DFT results

| compound | space group | system | functional | calculated min. direct gap [eV] | observed |
|---|---|---|---|---|---|
| Sr2GaNbO6 | I4/m | - | r²SCAN | 3.881 | band gap = 3.8 eV (powder, diffuse reflectance) |
| Ba2CaWO6 | Fm-3m | (110) surface, 11.8 Å film | HSE06 | 3.973 | bulk Ba2CaWO6 (I4/m): band gap = 3.6 eV (powder, diffuse reflectance) |
| Cs2PbCl2Br2 | I4/mmm | (100) surface, 14.0 Å film | vdW-DF3-opt1 | 2.673 | - |
| hexagonal In2AlAs3 | P6_3mc, No. 186 | - | PBEsol | 0.199 | - |
| (110)-oriented orthorhombic ordered MgGe0.5Si0.5N2 surface | Pmn2_1, No. 31 | film thickness 8.4 Å | r²SCAN | 2.251 | - |
| TiS2I2 | P-1 | - | HSE06+D3 | 1.800 | - |
| (11-20)-oriented rhombohedral Na4AgI5 surface | R-3m, No. 166 | film thickness 6.7 Å | r2SCAN-L | 2.693 | - |
| (010)-oriented orthorhombic Rb2LiVS4 surface | Fddd, No. 70 | film thickness 9.8 Å | HSE06 | 1.889 | - |
| (100)-oriented α-tellurium dioxide surface | - | film thickness 9.7 Å | HSE03 | 3.810 | bulk TeO2 (alpha-TeO2 (paratellurite), P41212): smallest direct gap = 3.79 eV (powder, diffuse reflectance spectroscopy) |
| (10-11)-oriented hexagonal cadmium oxide surface | P6_3/mmc, No. 194 | film thickness 8.2 Å | r2SCAN+D4+SOC | 0.858 | bulk CdO (Fm-3m): smallest direct gap = 2.2 eV |
| (010)-oriented orthorhombic cesium selenide surface | Fdd2, No. 43 | film thickness 9.6 Å | LDA | 1.827 | - |
| (100)-oriented tetragonal ordered PbSe0.5Te0.5 surface | I4_1/amd, No. 141 | film thickness 9.4 Å | HISS | 1.145 | bulk PbSe0.5Te0.5 (alloy, Fm-3m): band gap = 0.3 eV (300 K, optical gap) |